DFT results

1. MgZn4S4Se (space group R3m): PET-MAD-S 1.6 (machine-learned potential) volume 20.8 Å³ per atom
2. scandium niobate (space group I41/a): GGA-PBE volume 11.2 Å³ per atom
3. Cu3Au-type Pt3Ni: MEAM (force field) (remark: not the ground state) volume 14.1 Å³ per atom
4. ZrTaMo2Si8 (space group C222): PET-OMAD-S (machine-learned potential) volume 14.2 Å³ per atom
5. bcc chromium metal: MACE-MPA-0 (machine-learned potential) volume 11.8 Å³ per atom [measured: volume 11.99 Å³/atom (diffraction)]
6. Ba2ZrSnO6 (space group Fm-3m): SCAN volume 14.4 Å³ per atom
7. CdCuGeO4 (space group Pmc21): GGA-PBEsol volume 11.0 Å³ per atom
8. NiSePS2 (space group C2): PBE+D3(BJ) volume 18.6 Å³ per atom
9. ScAl2InO6 (space group R3): MACE-MPA-0+D3(BJ) (machine-learned potential) volume 10.4 Å³ per atom
10. Li3AlGa2O6 (space group C2/m): MACE-MPA-0 (machine-learned potential) volume 8.8 Å³ per atom
11. body-centered cubic vanadium: vdW-DF-C09 volume 13.1 Å³ per atom [measured: volume 13.88 Å³/atom (diffraction)]
12. ZrGe2Si3O12 (space group P1): MACE-MPA-0+D3(BJ) (machine-learned potential) volume 13.5 Å³ per atom
13. Ta2VNbO10 (space group Amm2): WC volume 16.2 Å³ per atom
14. AuCuSb (space group Pmm2): GGA-PBEsol volume 18.3 Å³ per atom
15. Ta3NbC3 (space group Cm): PET-OMat-S (machine-learned potential) volume 12.5 Å³ per atom
16. Al3PAs2 (space group P3m1): r²SCAN volume 22.1 Å³ per atom
17. Rb2CdI4 (space group I4/mmm): GGA-PBE volume 49.0 Å³ per atom
18. MoWP2O10 (space group P4mm): GGA-PBEsol volume 11.4 Å³ per atom
19. CsCl-type ScCu: GGA-PBEsol volume 16.5 Å³ per atom [measured: volume 17.26 Å³/atom (diffraction)]
20. ThP2 (space group Pnma): r²SCAN volume 22.1 Å³ per atom
21. B2AlAsSb2 (space group P3m1): SevenNet-l3i5 (machine-learned potential) volume 19.7 Å³ per atom
22. tetragonal silicon disulfide: PET-OMat-S+D3(BJ) (machine-learned potential) volume 21.3 Å³ per atom [measured: volume 21.34 Å³/atom (diffraction)]
23. antimony(III) selenide (space group Pnma): SevenNet-0+D3(BJ) (machine-learned potential) volume 26.1 Å³ per atom [measured: volume 26.92 Å³/atom (diffraction)]
24. Ti4InC2Sb (space group P-6m2): GGA-PBE volume 15.2 Å³ per atom
25. ordered Hf0.5Ti0.5C (space group P4/mmm): PET-MAD-S 1.6 (machine-learned potential) volume 11.4 Å³ per atom
26. Sr3CdFe2O6 (space group C2/m): SevenNet-l3i5 (machine-learned potential) volume 14.8 Å³ per atom
27. Ni3CuSn2 (space group P-6m2): GGA-PBE volume 14.5 Å³ per atom
28. Sc4InN5 (space group C2/m): PET-MAD-S 1.6+D3(BJ) (machine-learned potential) volume 11.4 Å³ per atom
29. ordered Ta0.5Nb0.5C (space group P4/mmm): PET-OMat-S (machine-learned potential) volume 11.3 Å³ per atom
30. ordered Hf0.5Zr0.5O2 (space group Pmmn): GGA-PBE volume 11.4 Å³ per atom
31. Ga3AlP3Sb (space group Cm): GFN1-xTB (tight binding) volume 23.6 Å³ per atom
32. PdRuIrNiSi8 (space group P2/m): GGA-PBEsol volume 14.7 Å³ per atom